First-principles data

SevenNet-0 (machine-learned potential) gives monoclinic Pt7PdGeSi7 (space group Pm, no. 6) an incompressibility of 139 GPa. PBE+U predicts that monoclinic NaFeSn2F11 (space group C2/m, no. 12) has an average volume per atom of 14.6 Å³/atom. DFT-PBEsol predicts that SnGeS3Se (space group Ima2) has a formation energy from the elements of -0.32 eV atom⁻¹. DFT-PBE gives rhombohedral InGaNSb (space group R3m, no. 160) an average volume per atom of 22.5 Å³/atom. SevenNet-l3i5 (machine-learned potential) predicts that RuPtInSb (space group Cm) has a formation energy from the elements of -0.24 eV atom⁻¹. As measured, unstrained TiO2 (P42/mnm) has a volume of 10.41 Å³/atom (diffraction). SevenNet-0 (machine-learned potential) gives rutile (titanium dioxide) (+1.2% biaxial strain in the (001) plane) an average volume per atom of 10.9 Å³/atom. DFT-PBE gives orthorhombic ordered Si1.5Ge0.5Pb (space group F222, no. 22) a formation energy from the elements of 0.41 eV atom⁻¹. rev-vdW-DF2 gives orthorhombic NbAg (space group Pmma, no. 51) a D(E) averaged from about 0.2 eV below to about 0.2 eV above EF of 0.639 states/eV per atom and a Fermi velocity averaged over the Fermi surface of 4.548 10⁵ m/s. DFT-PBE predicts that monoclinic ordered Mg0.375Zn0.625S (space group Pm, no. 6) has a density ρ of 3.057 g/cm3, an average nearest-neighbor distance of 2.365 Å, a length of lattice vector a of 6.698 Å, a lattice constant b of 7.883 Å, a lattice constant c of 6.750 Å and a conventional unit cell angle β of 90.22 °. GW (G0W0 from PBE) gives orthorhombic ordered AlP0.5As0.5 (space group Pmn21, no. 31) (+0.8% biaxial strain in the (001) plane) a calculated minimum direct energy gap of 2.385 eV. DFT-PBE predicts that Ga3AlAs4 (space group Pm) (+3% shear strain between [001] and [100]) has an electron effective mass m* of 0.04 m0. DFT-PBE predicts that trigonal InBNP (space group P3m1, no. 156) (at 12 GPa) has a min. optical phonon freq. at Γ (imag. as negative) of 122.3 cm⁻¹. PBE+SOC predicts that tetragonal ordered CoGa0.5Al0.5 (space group P4/mmm, no. 123) (+2% biaxial strain in the (110) plane) has a D(E) averaged from about 0.2 eV below to about 0.2 eV above EF of 0.563 states/eV per atom and a Fermi velocity averaged over the Fermi surface of 2.483 10⁵ m/s. DFT-PBEsol gives tetragonal Hf2TiSiO8 (space group I-4m2, no. 119) a formation energy from the elements of -3.21 eV atom⁻¹. PET-MAD-S 1.6 (machine-learned potential) gives rhombohedral Hf2Nb2VC5 (space group R3m, no. 160) (at 1.5 GPa) an average volume per atom of 11.2 Å³/atom. DFT-PBEsol gives monoclinic ScRh6C2S2 (space group Pm, no. 6) (+3% biaxial strain in the (100) plane) a maximum first-shell Sc–neighbour separation r_max of 2.575 Å and a (100) out-of-plane strain of -5.081 %.